Computed values

With PET-OMAD-S (machine-learned potential), we obtain for In4GaAsPSb3 (space group Cm) a mean atomic volume of 30.0 Å³ per atom.

Calculations on ZrSi2GeO8 (space group P2/m) with DFT (PBEsol) yield a mean atomic volume of 9.4 Å³ per atom.

Calculations on gray tin (elemental tin) with DFT (PBEsol) yield a mean atomic volume of 34.9 Å³ per atom. Measurements on Sn (Fd-3m) find a volume of 34.19 Å³/atom (diffraction).

With DFT (r2SCAN), we obtain for ordered Si0.5Sn0.25Ge0.25 (space group P31m) a mean atomic volume of 24.1 Å³ per atom.

Calculations on aluminium antimonide with PBEsol+D3 yield a mean atomic volume of 28.7 Å³ per atom. Experiment gives AlSb (F-43m) a volume of 28.86 Å³/atom (diffraction).

With DFT (r2SCAN), we obtain for VTaO4 (space group F222) a mean atomic volume of 12.2 Å³ per atom.

With DFT (PBE), we obtain for ilmenite-type lithium metaniobate a mean atomic volume of 11.4 Å³ per atom. In the lab, LiNbO3 (R-3) shows a volume of 11.26 Å³/atom (diffraction).

Calculations on Pt3Ni3Ge2Si (space group Pm) with DFT (PBE) yield a mean atomic volume of 13.9 Å³ per atom.

Calculations on ordered Ga0.5Al0.5Sb (space group R3m) with PET-MAD-S 1.6 (machine-learned potential) yield a mean atomic volume of 29.2 Å³ per atom.

Calculations on Nb2AlC MAX phase (space group P63/mmc) with MACE-MPA-0 (machine-learned potential) yield a mean atomic volume of 14.8 Å³ per atom.

With PET-MAD-S 1.6 (machine-learned potential), we obtain for Mg2GeSiN4 (space group Pc) a mean atomic volume of 11.2 Å³ per atom.

Calculations on Li6Sb2Se3S3 (space group P1) with PET-OMat-S (machine-learned potential) yield a mean atomic volume of 22.1 Å³ per atom.

With DFT (r2SCAN), we obtain for PbSnTe2 (space group P4/mmm) a mean atomic volume of 33.7 Å³ per atom.

Calculations on SbAs (space group R3m) with SCAN yield a mean atomic volume of 25.5 Å³ per atom. When SbAs (R-3m) is measured, the volume is 25.35 Å³/atom (diffraction).

Calculations on ordered Sn0.5Si0.5O2 (space group Pmn21) with SevenNet-0 (machine-learned potential) yield a mean atomic volume of 10.2 Å³ per atom.

Calculations on Nb2Mo2Se3S3 (space group Pm) with DFT (r2SCAN) yield a mean atomic volume of 18.7 Å³ per atom.

With DFT (PBEsol), we obtain for ordered Hf0.25Zr0.75O2 (space group I-42m) a mean atomic volume of 11.1 Å³ per atom.

With MACE-MPA-0 (machine-learned potential), we obtain for NaCl-type gadolinium monoantimonide a mean atomic volume of 30.8 Å³ per atom. As measured, GdSb (Fm-3m) has a volume of 30.04 Å³/atom (diffraction).

Calculations on TiSiGe (space group P2/c) with SevenNet-0 (machine-learned potential) yield a mean atomic volume of 15.2 Å³ per atom.

With MACE-MPA-0 (machine-learned potential), we obtain for VNbS4 (space group Cmmm) a mean atomic volume of 19.0 Å³ per atom.

Calculations on Al3Ga3As4Sb2 (space group Cm) with DFT (PBE) yield a mean atomic volume of 25.6 Å³ per atom.

Calculations on Ba2ZrPbO6 (space group P4/mmm) with DFT (r2SCAN) yield a mean atomic volume of 15.3 Å³ per atom.

With PET-OMAD-S (machine-learned potential), we obtain for bismuth selenide iodide (space group Pnma) a mean atomic volume of 32.0 Å³ per atom. Experimentally, BiSeI (Pnma) has a volume of 32.34 Å³/atom (293 K, diffraction).

With DFT (PBEsol), we obtain for TaMo3 (space group Fm-3m) a mean atomic volume of 15.8 Å³ per atom.

Calculations on Cd6S5Se (space group P1) with DFT (PBEsol) yield a mean atomic volume of 25.4 Å³ per atom.

Calculations on LiAg3 (space group Fmmm) with DFT-LDA yield a mean atomic volume of 15.3 Å³ per atom.

With SevenNet-0+D3(BJ) (machine-learned potential), we obtain for B2 rubidium iodide a mean atomic volume of 41.7 Å³ per atom. In the lab, RbI (Fm-3m) shows a volume of 49.47 Å³/atom (diffraction).

With DFT (PBEsol), we obtain for Al3BAs4 (space group P-43m) a mean atomic volume of 20.4 Å³ per atom.

With MACE-MPA-0 (machine-learned potential), we obtain for Ta4Fe4Bi3Sb (space group P-43m) a mean atomic volume of 17.7 Å³ per atom.

Calculations on ordered CoGe0.5Si0.5 (space group C2/m) with MACE-MPA-0 (machine-learned potential) yield a mean atomic volume of 12.6 Å³ per atom.

With DFT (PBE), we obtain for Ni6MoSi6 (space group P6/mmm) a mean atomic volume of 11.9 Å³ per atom.

Calculations on Ta3Mn3Sb2 (space group Pmm2) with SevenNet-l3i5 (machine-learned potential) yield a mean atomic volume of 16.9 Å³ per atom.